compound, space group, case, theory, V/N [Å3/atom], measured
rutile (titanium(IV) oxide), -, -, revPBE, 11, volume = 10.41 Å³/atom (diffraction)
β-PtTi, -, -, PBE, 16, volume = 16.26 Å³/atom (diffraction)
gallium mononitride, -, -0.75% biaxial strain in the (0001) plane, PET-OMat-S+D3(BJ) (machine-learned potential), 11, unstrained GaN (P63mc): volume = 11.52 Å³/atom (diffraction)
ScCu2InO4, "C2/m, no. 12", -3% biaxial strain in the (001) plane, LDA, 12, -